Ru5B2P (I4/mcm) was studied in r²SCAN, where its energy of formation equals -0.21 eV/atom. monoclinic Sr2GeS4 (P21/m, #11) was studied in r²SCAN, where its density equals 3.52 g/cm³ and its cohesive energy equals 4.39 eV/atom. Measurements on it find a density of 3.51 g/cm³ (monoclinic). orthorhombic RhNbO4 (Imma, #74) was studied in DD-r2SCANH with spin-orbit coupling, where its calculated band gap equals 1.66 eV. Within HSE06, orthorhombic Be2(CO3)F2 (Pba2, #32) is found to have a calculated band gap of 8.22 eV. orthorhombic RbNd2CuS4 (Cmcm, #63) was studied in r²SCAN, where its volume equals 25.3 Å³/atom. Experimentally, it has a volume of 24.82 Å³/atom (diffraction). rhombohedral BaCl3 (R-3m, #166) was studied in PBE, where its net moment equals 0.25 μB/atom. Within r2SCAN+U+rVV10, rhombohedral Co(OH)3 (R3c, #161) is found to have an energy of formation of -1.11 eV/atom. In the lab, Co(OH)3 (phase not stated) shows a formation enthalpy of -177 kcal/mol (298 K). Within r²SCAN, tetragonal MnSnTe2 (I41/amd, #141) is found to have a net moment of 0.00 μB/atom. Within r²SCAN, YPt4Al (Cmmm) is found to have an energy of formation of -1.07 eV/atom. Within r²SCAN, MnFeAsO6 (P-421m) is found to have an energy of formation of -1.62 eV/atom. Within PBE, monoclinic Pb2Mn3O8 (C2/m, #12) is found to have a density of 6.73 g/cm³, an energy above competing phases of -56 meV/atom and a cohesive energy of 4.83 eV/atom. rhombohedral zinc indium sulfide (ZnIn2S4) (R-3m, #166) was studied in PBE, where its density equals 4.35 g/cm³, its energy above competing phases equals 133 meV/atom and its cohesive energy equals 3.08 eV/atom. In experiments on ZnIn2S4 ((III)a layered polytype, R3m), the density is 4.38 g/cm³. Within r²SCAN, monoclinic NaMgAlF6 (C2/m, #12) is found to have a density of 2.99 g/cm³ and a cohesive energy of 4.98 eV/atom. Within r2SCAN+rVV10, monoclinic Pb2HgO2Cl2 (C2/m, #12) is found to have an energy of formation of -1.21 eV/atom. Within HSE06, cubic Ba2Pb (Fm-3m, #225) is found to have a calculated band gap of 0.40 eV. LaAl2Ge2 (I4/mmm) was studied in r²SCAN, where its net moment equals 0.00 μB/atom.